DFT results

B3V3N8 [P-6]; DFT (PBEsol) (remark: doubtful); density of states within about 0.4 eV of the Fermi level 0.178 states/eV per atom
cubic Li2S, (001)-plane biaxial strain: +2%, cell clamped out of plane; CHGNet 0.3.0+D3(BJ) (machine-learned potential); energy relative to the unstrained cell 3.759 meV/atom; mean in-plane stress, positive in tension 1.793 GPa
Mo3O12W [Pm, No. 6]; HSEsol; theoretical band gap 2.5 eV
CoLi2MnO3 [P212121, No. 19]; PBE+U; lattice constant a 5.985 Å; lattice constant b 6.022 Å; lattice constant c 8.495 Å
GeMg6Se8Zn [C2/m, No. 12]; MACE-MPA-0 (machine-learned potential) (remark: without LO-TO splitting); highest zone-center phonon frequency 285 cm-1
Hf2MoSi4V [Pmmm, No. 47]; DFT (PBE); density of states within about 0.2 eV of the Fermi level 0.812 states/eV per atom
K2CrF5 [C2/m]; r2SCAN meta-GGA; net magnetic moment 0.0 μB/atom
cubic O3PbTi; vdW-DF-cx (remark: without LO-TO splitting); highest zone-center phonon frequency 494 cm-1; vs experimental value: O3PbTi (tetragonal, P4mm): highest zone-centre phonon 794 cm⁻¹ (single crystal, A1(LO3) mode, Raman)
AlCrN3W [R32, No. 155]; HSE03 (remark: doubtful: the k-points may have missed a band edge, or a crossing of bands); theoretical band gap 0.9 eV
MgPd [Pm-3m, No. 221], at the lattice parameters of MgAg; r2SCAN meta-GGA (remark: doubtful); mean Fermi velocity 6.684 10⁵ m/s
PtNi2 [Cmcm]; WC; density of states within about 0.4 eV of the Fermi level 1.450 states/eV per atom; spin polarisation near the Fermi level -43.89 %; largest spin moment on one atom 0.705 μB
ScAlO3 [R3c]; PET-MAD-S 1.6 (machine-learned potential); volume 10 Å³/atom; vs experimental value: ScAlO3 (Pnma): volume 9.30 Å³/atom (293 K, diffraction)
N2ScY [C2/m, No. 12], +0.8% [100] uniaxial strain; DFT (PBEsol); lowest optical phonon at the zone centre (negative if imaginary) 111.0 cm⁻¹
Li5TaO5 [C2/m], +0.8% uniaxial strain along [100]; optB88-vdW; energy relative to the unstrained cell 0.287 meV/atom; uniaxial stress, positive in tension 1.139 GPa
MgS [P63mc, No. 186]; DFT (PBE); theoretical smallest direct gap 3.374 eV
fluorite-type Ga2Pt [Fm-3m, No. 225], +1.6% (001) biaxial strain; SevenNet-0 (machine-learned potential); lowest optical phonon at the zone centre (negative if imaginary) 132.7 cm⁻¹
B11 CuTi, under an applied pressure of 3 GPa; DFT-LDA; density of states within about 0.2 eV of the Fermi level 0.564 states/eV per atom; mean Fermi velocity 3.980 10⁵ m/s
AgInW2O8 [I-4]; HSE06@PBE; theoretical band gap 2.6 eV; vs experimental value: AgInW2O8 (phase not stated): band gap 3.12 eV
Al2GaN4Sc [P4mm, No. 99], -2% [100] uniaxial strain; HSE06 hybrid DFT; theoretical smallest direct gap 1.815 eV
Si4TiW [Amm2, No. 38], -0.8% (001) biaxial strain; DFT (PBE); longest distance from Ti to its first shell of neighbours 2.713 Å; strain normal to the (001) plane 0.775 %
FePd [R-3m, No. 166], AFM stacking of FM (0001) layers; r2SCAN meta-GGA; density of states within about 0.4 eV of the Fermi level 0.890 states/eV per atom; largest spin moment on one atom 3.129 μB; vs experimental value: FePd (P4/mmm): ordered moment 3.01 μB (for Fe, extrapolated from room temperature to 0 K, by neutron diffraction)
siderite (FeCO3) [R-3c], spins ferromagnetic; DFT (PBEsol); volume 9 Å³/atom; vs experimental value: FeCO3 (R-3c): volume 9.77 Å³/atom (diffraction)
Cu [Fm-3m, No. 225]; EAM (force field); bulk modulus 138 GPa; vs experimental value: bulk modulus 137.1 GPa (300 K, ultrasonic pulse-echo)
MoTe8W3 [Pm, No. 6]; PBE+D3(BJ); volume 25 Å³/atom
L10 NiCu [P4/mmm], -1.6% biaxial strain in the (001) plane; EAM (force field) (remark: without LO-TO splitting); highest zone-center phonon frequency 278 cm-1
Be2Cd4Se3Te3 [P3m1]; DFT-LDA; theoretical smallest direct gap 0.340 eV
CdSnS2 [R-3m]; DFT (PBEsol); shear modulus (Hill average) 27.84 GPa; Young's modulus (Hill average) 74.03 GPa; elastic constant C11 112.5 GPa; elastic constant C12 55.02 GPa; elastic constant C13 55.88 GPa
GeO4Si [Cmmm, No. 65], +1% [010] uniaxial strain; GW (G0W0@PBEsol); theoretical smallest direct gap 4.975 eV
MoNbS8W2 [P3m1, No. 156], under an applied pressure of 2 GPa; PBE+D3(BJ); volume 17 Å³/atom
Al2CuTi [R3m, No. 160]; DFT (PBEsol); resistivity times mean free path, ρλ (along c) 30.83 10⁻¹⁶ Ω m²
CrFeNi2P2 [P-62m, No. 189], +1.5% (0001) biaxial strain; DFT (PBE); lattice constant a 5.904 Å; lattice constant c 6.829 Å; density 6.939 g/cm³; mean distance to the nearest neighbour 2.279 Å; shortest distance from Cr to its first shell of neighbours 2.377 Å; longest distance from Cr to its first shell of neighbours 2.710 Å
Hg2SeTe [R3m, No. 160], under an applied pressure of 1.5 GPa; PBE+D3; volume 32 Å³/atom